[HSE06] Pb2Os2O7 (Fd-3m): theoretical least direct gap = 0.18 eV
[r²SCAN] NaB13C2 (#74): bulk modulus = 208 GPa
[r²SCAN] Ag2CdGeO4 (#121): formation energy = -1.02 eV/atom
[HSE06] GeAs (P63/m): theoretical band gap = 1.87 eV [observed: GeAs (monoclinic layered, C2/m): band gap 0.8 eV (single crystal, 77 K, scanning tunnelling spectroscopy)]